- Ag3In2 (Fddd): r2SCAN enthalpy of formation 0.03 eV atom⁻¹
- CdAt2 (I-42d): PET-MAD-S 1.6 (machine-learned potential) (remark: doubtful: it relaxed to a cell whose proportions differ from the given one's by over 8%) C44 6.60 GPa, Voigt-Reuss-Hill Poisson ratio ν_VRH 0.348, vL (polycrystal) 1.653 km/s, S-wave velocity of the polycrystalline material 0.797 km/s, Debye temperature ΘD from the average sound velocity 75.73 K
- C22H19NOSe (P1), at 2 GPa: HSE06+D3(BJ) (remark: doubtful: the cell isn't fully relaxed; without LO-TO splitting) highest phonon wavenumber at q = 0 (without LO–TO splitting) 3257 cm⁻¹
- AgGa3AsPSe2 (P2), P2 ordered phase: PBEsol average volume per atom 22.8 Å3/atom
- Na2HCl (P4/mmm): PBEsol harmonic average of the effective mass of holes over crystal directions 1.244 m_0, Hill shear modulus 16.10 GPa, E_VRH 39.62 GPa, C11 45.93 GPa, C12 17.61 GPa
- wurtzite ZnS (P63mc), [1-100]–[11-20] shear strain: +1.2%: LDA harmonic average of the effective mass of holes over crystal directions 0.459 m_0, E(ε) − E(0) 0.296 meV/atom, shear stress 0.437 GPa; vs lab value: unstrained ZnS (P63mc): hole mass = 0.49 m_e (in the basal plane, top)
- ZrCo2Si3 (I4/mmm): SevenNet-l3i5 (machine-learned potential) Hill shear modulus 39.06 GPa, E_VRH 108.6 GPa, C11 202.5 GPa, C12 122.5 GPa, C13 155.5 GPa, C33 254.5 GPa
- Ba2Au2Sn (C2/c): r2SCAN enthalpy of formation -0.79 eV atom⁻¹
- Fe5Ga (P4/mmm), on the lattice of Fe5Si: r2SCAN calculated Eg 0.00 eV
- Ta2InSe2S2 (Cc), ordered Cc structure with 71% unlike-atom pairs: PBEsol density of states N(E) averaged over approximately EF ± 0.4 eV 0.422 states/eV per atom, energy relative to the ordered Imm2 structure 6.087 meV/atom
- Fe3MnPtNi7 (Pmmm): r2SCAN vL (polycrystal) 5.687 km/s, S-wave velocity of the polycrystalline material 3.046 km/s, Debye temperature ΘD from the average sound velocity 446.7 K
- B2CS (I-42d): HSE06 calculated lowest direct band-gap energy E_dir 2.237 eV, harmonic average of the effective mass of holes over crystal directions 0.325 m_0
- Mg6RuS6O2 (I4/mmm): HSE03 calculated Eg 1.90 eV
- OsP6O12 (R-3): rev-vdW-DF2 enthalpy of formation -1.52 eV atom⁻¹
- CeCoSb2 (P4/nmm), +0.8% biaxial strain parallel to (110): PBEsol average volume per atom 22.0 Å3/atom
- GeBiSe3 (R-3), lattice fixed to that of SiBiSe3: HSE06+D3 average nearest-neighbor distance 2.478 Å, mean bond length between the Ge site and its 4 nearest neighbours 2.365 Å
- Ti3Ga3Al2 (Pmmm): HSEsol calculated Eg 0.00 eV
- AgZnTaO4 (I-4): CHGNet 0.3.0 (machine-learned potential) softest optical mode frequency at q = 0 (negative if unstable) 30.63 cm⁻¹
- Na2Sb2TeSe3 (P1): LDA conduction-band effective mass 0.22 m_0
- hexagonal SrNiO3 (P63/mmc), +2.4% biaxial strain in the (11-20) plane, other dimensions held: PET-MAD-S 1.6 (machine-learned potential) E(ε) − E(0) 11.42 meV/atom, average in-plane normal stress (+ tensile, − compressive) 6.037 GPa
- Cs2TlCl5 (I4mm): HSE06 lattice parameter a 7.911 Å, c 9.874 Å, mass density 3.479 g/cm3, average nearest-neighbor distance 2.803 Å
- SnSi5N8 (Pm): HSE06 enthalpy of formation -0.89 eV atom⁻¹
- Ca2Au2Ga3Al (Cm): r2SCAN calculated Eg 0.00 eV
- Hf2CoPd9 (P4/mmm): PET-OMat-S (machine-learned potential) enthalpy of formation -0.57 eV atom⁻¹
- V2TaNbO8 (Cmm2), spins alternating (110) planes: r2SCAN mass density 6.293 g/cm3, average nearest-neighbor distance 1.962 Å
- SbF4 (P1): PET-MAD-S 1.6+D3(BJ) (machine-learned potential) average volume per atom 14.8 Å3/atom; vs lab value: SbF4 (P21/c): volume = 15.59 Å³/atom (diffraction)
- TaW2Cu (Fm-3m): PET-OMat-S (machine-learned potential) enthalpy of formation 0.43 eV atom⁻¹
- ZrTa4Mo (Amm2), (010) biaxial strain, ε∥ = +3%, ε⊥ = 0: EAM (force field) E(ε) − E(0) 39.83 meV/atom, average in-plane normal stress (+ tensile, − compressive) 10.95 GPa
- Hf3V2O10 (R-3m): PET-OMat-S (machine-learned potential) (remark: without LO-TO splitting) highest phonon wavenumber at q = 0 (without LO–TO splitting) 622 cm⁻¹
- Nb5C4N (R-3m): HSE06 density of states N(E) averaged over approximately EF ± 0.2 eV 0.351 states/eV per atom
- PbHfS3 (R3c), (0001) biaxial strain, ε∥ = -2.4%, ε⊥ = 0: PBEsol harmonic average of the effective mass of holes over crystal directions 0.553 m_0, average in-plane normal stress (+ tensile, − compressive) -5.507 GPa
- Ni3Cd (I4/mmm): OFR2 average volume per atom 12.4 Å3/atom